Computed values

| Crystal | Symmetry | Theory | Remark | Volume [Å³/atom] | experiment |
|---|---|---|---|---|---|
| As$_{2}$Br$_{3}$Ca$_{6}$I$_{3}$ | #115 | PBEsol | - | 31 | - |
| Zr2TaRuO8 | Imm2 | PBEsol | - | 12 | - |
| zinc-blende GaP | - | PET-OMAD-S (machine-learned potential) | - | 20 | volume 20.24 Å³/atom (diffraction) |
| Na2AgIn3S6 | C2/m | PBEsol | - | 20 | - |
| SSe$_{5}$Sn$_{8}$Te$_{2}$ | #6 | rev-vdW-DF2 | - | 28 | - |
| rhombohedral MoS$_{2}$ | - | LDA | - | 17 | volume 17.73 Å³/atom (diffraction) |
| ordered PbS$_{0.5}$Se$_{0.5}$ | #156 | PBEsol | - | 33 | - |
| monoclinic Sc3Li2NaN3Cl3 | #8 | PBEsol | - | 15 | - |
| HfNbCN | R3m | LDA | - | 11 | - |
| spinel Cr$_{2}$MgO$_{4}$ | - | PBEsol | not the ground state | 10 | volume 10.33 Å³/atom (diffraction) |
| ordered Ta$_{0.5}$Nb$_{0.5}$C | #123 | LDA | - | 11 | - |
| AlN$_{3}$Sc$_{2}$ | #139 | vdW-DF-cx | - | 10 | - |
| TiO2-II | Pbcn | Buckingham (force field) | - | 10 | TiO2 (P42/mnm): volume 10.41 Å³/atom (diffraction) |
| AgAu$_{4}$CuSn$_{6}$ | #156 | MACE-MPA-0 (machine-learned potential) | - | 23 | - |
| ordered In$_{0.5}$Al$_{1.5}$O$_{3}$ | #8 | MACE-MPA-0 (machine-learned potential) | - | 11 | - |
| CdHf | #129 | PET-MAD-S 1.6 (machine-learned potential) | - | 21 | - |